Computed values

ordered ZnGe0.5Si0.5N2 [P21], +4.5% [001]/[010] shear strain by HSE06@PBE => computed smallest valence-to-conduction band gap at the same k-point 4.093 eV
Ga4As3Bi [Pmm2] by GGA-PBEsol => lattice parameter a 4.111 Å, b-axis lattice constant 8.244 Å, unit-cell parameter c 5.829 Å, density 5.990 g/cc, mean NN distance 2.488 Å, d_min(As–first shell) 2.442 Å
NaLiTe [P4/nmm] by LDA => stiffness matrix element C13 18.37 GPa, stiffness matrix element C33 44.60 GPa, stiffness matrix element C44 15.14 GPa, VRH Poisson's ratio 0.255, polycrystalline longitudinal sound velocity 3.651 km s⁻¹, shear sound speed (polycrystalline) 2.093 km s⁻¹
Sn2Ta4C3Ge3 [P3m1] by LDA => computed E_gap 0.00 eV
ordered HgSe0.5Te0.5 [R3m], in the unit cell of Cd2SeTe by GGA-PBEsol (remark: without LO-TO splitting) => ω_max(Γ) 166 cm^-1
Li4Sr [P63/mmc], ε_[0001] = +2.4%, uniaxial by GGA-PBEsol => near-Fermi-level density of states (DOS, window half-width ≈ 0.4 eV) 0.642 states/eV per atom
rhombohedral BaTiO3 [R3m], ε_[0001] = -2%, uniaxial by GW (G0W0 from PBEsol) => computed E_gap 4.11 eV [experiment: unstrained BaTiO3 (perovskite): band gap = 3.4 eV (thermal gap (electron-hole ionisation enthalpy), extrapolated to 0 K)]
CuTaO3 [R-3c] by PBEsol+U => effective mass of electrons 0.58 mₑ
In2GaSb3 [P-3m1] by GGA-PBEsol => enthalpy of formation 0.02 eV atom⁻¹
ordered In0.5Ga0.5N [Cm], ε_[100] = +1.6%, uniaxial by GGA-PBE => strain energy per atom 2.027 meV/atom, uniaxial stress σ (positive in tension) 3.013 GPa
polar orthorhombic ZrO2 by LAK => computed smallest valence-to-conduction band gap at the same k-point 4.616 eV [experiment: ZrO2 (monoclinic, P21/c): smallest direct gap = 5.3 eV (electron energy loss spectroscopy)]
ordered Hf0.5Zr0.5O2 [Cmmm] by MACE-MPA-0 (machine-learned potential) => energy relative to the C2/m phase -39.78 meV/atom
ordered Cd0.25Hg0.25Zn0.5S [Cm], -2% (100) biaxial strain by Stillinger-Weber (force field) => atomic volume 21.7 A^3/atom
Ba2ZrTiO6 [P4/mmm] by GGA-PBE (remark: doubtful: it includes the strain energy of another functional's geometry) => enthalpy of formation -3.17 eV atom⁻¹
ordered Sr0.5Ca0.5Zr0.5Ti0.5O3 [P-42c], ε_[001] = -1%, uniaxial by LDA (remark: doubtful) => effective mass of electrons 1.02 mₑ
NiClI, sheet by GGA-PBEsol => lowest zone-centre optic mode frequency (negative when imaginary) 110.4 cm^-1
Fe6PtAg [P4/mmm] by optB88-vdW => near-Fermi-level density of states (DOS, window half-width ≈ 0.2 eV) 1.090 states/eV per atom, DOS spin polarization near E_F -51.68 %, largest atomic spin magnetic moment 2.573 Bohr magnetons
ordered InP0.5As0.5 [P-4m2] by GGA-PBEsol (remark: without LO-TO splitting) => ω_max(Γ) 295 cm^-1
ordered W0.5Mo0.5Ru3 [P-6m2], +1% (0001) biaxial strain by PET-OMat-S (machine-learned potential) => strain energy per atom 4.731 meV/atom, mean in-plane normal stress in the tension-positive convention 5.207 GPa
ZrSiC2 [P3m1] by SevenNet-0 (machine-learned potential) => Voigt–Reuss–Hill shear modulus 60.21 GPa, Hill Young's modulus E_H 164.0 GPa, stiffness matrix element C11 298.9 GPa, stiffness matrix element C12 140.3 GPa, stiffness matrix element C13 146.2 GPa, stiffness matrix element C33 316.6 GPa
ordered Ba0.5Ca0.5TiO3 [I-42m] by LDA => lowest zone-centre optic mode frequency (negative when imaginary) -90.10 cm^-1, average ε_∞ 6.555, static refractive index n(0) averaged over directions 2.560
ScInO3 [R3c] by GGA-PBEsol => atomic volume 12.1 A^3/atom
ordered AlP0.5As0.5 [R3m], under 8 GPa pressure by LAK => atomic volume 20.3 A^3/atom
Ta4WN5 [P-6m2], ε_[0001] = +2%, uniaxial by LAK => near-Fermi-level density of states (DOS, window half-width ≈ 0.2 eV) 0.235 states/eV per atom
MnP-type FeAs, -1.2% (010) biaxial strain by WC => computed E_gap 0.00 eV [experiment: unstrained FeAs (Pnma): band gap = 0 eV (metallic, no gap)]
CuAl2 [I4/mmm] by GGA-PBE => near-Fermi-level density of states (DOS, window half-width ≈ 0.2 eV) 0.343 states/eV per atom, avg. Fermi velocity v_F 11.57 10⁵ m/s, stiffness matrix element C11 159.4 GPa, stiffness matrix element C12 79.93 GPa, stiffness matrix element C13 55.49 GPa, stiffness matrix element C33 165.8 GPa
Ge2SbScTe5 [P3m1], +1.2% (0001) biaxial strain by rVV10 => atomic volume 30.6 A^3/atom
ordered SrHf0.5Zr0.5O3 [C2/m] by GGA-PBE => effective mass of electrons 0.61 mₑ
CuCr2Se4 [Fd-3m] by HSE06 => computed E_gap 0.00 eV [experiment: band gap = 0 eV (spinel, metallic, no gap)]
Zr4Nb2C3N3 [P-3m1], P-3m1 site ordering, fraction of unlike pairs = 33% by TPSS => near-Fermi-level density of states (DOS, window half-width ≈ 0.4 eV) 0.292 states/eV per atom
ordered Ga0.2Al0.8As [Imm2] by HSE06@PBE => computed E_gap 2.07 eV
Nb2Ti3N5 [I4/mmm], ε_[100] = +1%, uniaxial by GGA-PBEsol => atomic volume 9.9 A^3/atom